{"compound": "B4P2AsSb", "space_group": "Cm", "method": "HSE03", "computed direct band gap [eV]": 1.468}
{"compound": "FIPb", "space_group": "P4/nmm, No. 129", "system": "sheet, 2 layers", "method": "HSEsol", "computed direct band gap [eV]": 2.811}
{"compound": "Br5Fr2Na3", "space_group": "C2/m, No. 12", "system": "(010) slab, 9.3 Å film", "method": "HSE12", "computed direct band gap [eV]": 5.130}
{"compound": "InSbGeTe4", "space_group": "R3m", "system": "sheet, 2 layers", "method": "hybrid DFT (HSE06)", "computed direct band gap [eV]": 0.711}
{"compound": "Ag2CaSe4Te", "space_group": "Imma, No. 74", "system": "(110) slab, 8.5 Å film", "method": "hybrid DFT (HSE06)", "computed direct band gap [eV]": 0.757}
{"compound": "LaSbO4", "space_group": "C2/c", "system": "(001) surface, 4.1 Å film", "method": "HISS", "computed direct band gap [eV]": 4.574}
{"compound": "Ca2I6Pb", "space_group": "P-31m, No. 162", "system": "sheet, 3 layers", "method": "HISS+SOC", "computed direct band gap [eV]": 3.470}
{"compound": "CdGeK2Se4", "space_group": "I-4, No. 82", "system": "(100) slab, 11.3 Å film", "method": "hybrid DFT (HSE06)", "computed direct band gap [eV]": 2.535}
{"compound": "AgF2Na", "space_group": "C2/m, No. 12", "system": "(100) slab, 8.2 Å film", "method": "hybrid DFT (HSE06)", "computed direct band gap [eV]": 4.140}
{"compound": "AsCaCu", "space_group": "I41md, No. 109", "system": "(110) slab, 4.3 Å film", "method": "HSEsol+SOC", "computed direct band gap [eV]": 0.617}
{"compound": "Cs2H4Ni", "space_group": "I4/mmm, No. 139", "system": "(100) slab, 12.2 Å film", "method": "hybrid DFT (HSE06)", "computed direct band gap [eV]": 2.772}
{"compound": "Ga4SSe3", "space_group": "Cm, No. 8", "method": "r²SCAN+D3(BJ)", "computed direct band gap [eV]": 1.589}
{"compound": "Ga2In3P2Sb3", "space_group": "R3m, No. 160", "system": "(11-20) slab, 6.5 Å film", "method": "HISS+SOC", "computed direct band gap [eV]": 1.040}
{"compound": "In5As2Sb3", "space_group": "Cm", "system": "(010) surface, 4.5 Å film", "method": "DFT (r2SCAN)", "computed direct band gap [eV]": 1.730, "experimental value": "bulk InAs0.4Sb0.6 (alloy, F-43m): optical gap = 0.1 eV (298 K, approximate composition of gap minimum; may be raised by Moss-Burstein shift, optical absorption)"}
{"compound": "Y2CS", "space_group": "P63/mmc", "system": "(11-20) surface, 5.5 Å film", "method": "hybrid DFT (HSE06)", "computed direct band gap [eV]": 0.892}
{"compound": "vanadium pentoxide (V2O5)", "space_group": "C2/m, No. 12", "method": "HSE06+D3", "computed direct band gap [eV]": 3.548, "experimental value": "V2O5 (Pmmn): smallest direct gap = 2.3 eV (powder, diffuse reflectance)"}